First-principles data

compound; symmetry; case; method; remark; result; expt.
Cu1 Li1 S1; P63/mmc, No. 194; under biaxial strain of +3% in the (0001) plane, other dimensions fixed; DFT (r2SCAN); doubtful; "mean electronic dielectric constant ε_∞ 7.227; polarization-averaged long-wavelength refractive index 2.688"; -
K1 O6 Sn2 Y1; P4/mmm, No. 123; -; MACE-MPA-0 (machine-learned potential); -; "elastic stiffness constant C44 78.47 GPa; Hill-averaged Poisson ratio 0.259; longitudinal sound speed in the polycrystalline material 6.886 km s⁻¹; polycrystalline transverse sound velocity 3.925 km s⁻¹; Debye temperature (elastic) 546.0 K"; -
Ge4SSe3; Pm; -; hybrid DFT (HSE06); -; calculated lowest direct bandgap 1.608 eV; -
Ba1 Bi1 Li1; P-62m, No. 189; +2% [0001] uniaxial strain, lateral dimensions fixed; HSE06@PBE; -; calculated E_g 1.09 eV; -
SnGe5N8; R-3m; -; SevenNet-l3i5 (machine-learned potential); -; cell volume per atom 10.9 Å³/atom; -
Se2 Ta1 Te2 W1; P-6m2, No. 187; uniaxial [1-100] strain of -3%; DFT-PBE; -; calculated E_g 0.00 eV; -
Al1 Ga3 O6; R3, No. 146; +1.6% (10-10) biaxial strain; DFT-PBEsol; -; calculated E_g 3.05 eV; Al0.5Ga1.5O3 (alloy, monoclinic beta, C2/m): band gap = 5.15 eV (film, XPS energy loss onset)
Hf1 O8 Si1 Zr2; C2/m, No. 12; uniaxial [100] strain of -3%; HSE06@PBE; -; calculated lowest direct bandgap 4.588 eV; -